Task: estimate the DFT (r2SCAN) result for the Pb7La3 (100) surface in Cmmm, no. 65 (9.5 Å slab) (remark: doubtful).
Answer: density of states within about 0.2 eV of the Fermi level 0.540 states/eV per atom

Q: What does DFT (LDA) give for the neutral point defect V_{In} (next to 4 P) in In2GaP2As in P3m1, no. 156 (calculated in a cell of 24 atoms)?
A: The mean outward shift of the defect site's first shell of neighbours is -0.282 Å and the largest shift of a host atom is 0.325 Å.

Q: What does DFT (r2SCAN) give for Na14Mn2O9 in P-3?
A: The lattice constant a is 6.607 Å and the lattice constant c is 9.267 Å.
In experiments on it, a = 6.669, c = 9.353 Å (diffraction).

Q: What does DFT-PBE give for the point defect Hf_{Zr} (site 2 of 2) in ordered Zr1.5Ti0.5N in Amm2, no. 38 (site fraction 1/12)?
A: The lattice constant a is 3.240 Å, the lattice constant b is 7.665 Å, the lattice constant c is 7.349 Å, the mean distance from the doped site to its 3 nearest neighbours is 2.239 Å and the change in volume per atom is -0.250 %.

Task: estimate the HSE06@PBE result for a sheet of In2SeS in P3m1 (1 layer).
Answer: calculated band gap 2.4 eV

Task: estimate the MS2 result for HfTi2CN2 in P3m1, no. 156 (remark: doubtful: it includes the strain energy of another functional's geometry).
Answer: formation energy -1.5 eV/atom

Q: What does DFT-PBEsol give for Se substituting for I in Ca3PI3 in I4132 (1 in 12)?
A: The calculated widest gap near the Fermi level is 1.773 eV and the calculated gap between filled and empty levels is 0.000 eV.

Q: What does DFT-PBE give for the point defect Sb_{Si} (site 5 of 6) in Si6C5Ge in Cm, no. 8 (16.7% Sb substitution)?
A: The density of states within about 0.4 eV of the Fermi level is 0.205 states/eV per atom.

Task: estimate the DFT (LDA) result for a 2D form of SnGeSSe in Pmc2_1, no. 26 (1L nanosheet) (remark: doubtful).
Answer: electron affinity 4.2 eV

Q: What does DFT-PBEsol give for the neutral point defect C_{i} in L12 Ni3Mn in Pm-3m, no. 221 (Ni-rich limit, 32-atom supercell) (remark: doubtful: it includes the strain energy of another functional's geometry)?
A: The formation energy is -0.3 eV.

Q: What does PET-OMat-S (machine-learned potential) give for the (001) surface of NaMgF3 in Pnma (10.7 Å film)?
A: The surface energy is 0.6 J/m2.

Task: estimate the DFT-PBEsol result for the silver perrhenate (001) surface in I4_1/a, no. 88 (8.5 Å slab).
Answer: electron affinity 5.2 eV

Q: What does DFT-PBEsol give for a thin film exposing the (001) face of SnCuAg (thickness of about 13 Å, with substitution of the outermost Sn by Pd)?
A: The mean distance to the nearest neighbour is 2.662 Å, the height between the outermost atoms is 10.43 Å and the distance from a replaced site to the nearest atom of the rest of the film is 2.755 Å.

Q: What does DFT (r2SCAN) give for the VTaO5 (010) surface in P2_1/m, no. 11 (3.7 Å slab)?
A: The ionization energy is 7.2 eV.

Task: estimate the DFT-PBEsol result for cobalt fluoride in P4_2/mnm, no. 136.
Answer: largest spin moment on one atom 2.559 μB
In experiments on CoF2 (P42/mnm), the ordered moment is 2.57 μB (for Co, at a low temperature).

Task: estimate the HSEsol result for Cd substituting for Ga in InGaSe2 in P-6m2 (1 in 8) (remark: doubtful).
Answer: net spin moment of the cell 0.500 μB and largest spin moment on one atom 0.072 μB

Q: What does DFT-PBEsol give for ScGa3In2N6 in Pm?
A: The hole mass (harmonic mean over directions) is 0.564 m_e.

Q: What does PET-OMat-S (machine-learned potential) give for NiTiGe2 in Pmn2_1, no. 31?
A: The bulk modulus is 112 GPa.

Task: estimate the rev-vdW-DF2 result for Fe2PCl in P4mm, no. 99.
Answer: formation energy -0.1 eV/atom

Task: estimate the DFT-PBEsol result for Sn4GeCSi10 in Cm, no. 8.
Answer: mean distance from Ge to its 4 nearest neighbours 2.430 Å and mean distance from C to its 4 nearest neighbours 2.117 Å

Task: estimate the hybrid DFT (HSE06) result for the Cd4SSeTe2 (11-20) surface in R3m, no. 160 (8.8 Å slab).
Answer: calculated band gap 2.2 eV

Task: estimate the PW91 result for the cesium triiodide (001) surface in Pnma, no. 62 (10.5 Å slab).
Answer: ionization energy 6.1 eV

Task: estimate the DFT-PBEsol result for vanadium disulfide in P6_3/mmc, no. 194 (remark: doubtful: it includes the strain energy of another functional's geometry).
Answer: formation energy -1.0 eV/atom

Q: What does DFT-PBEsol give for the Ca2Ge2Se3Te3 (010) surface in Cm, no. 8 (7.2 Å slab)?
A: The ionization energy is 4.9 eV.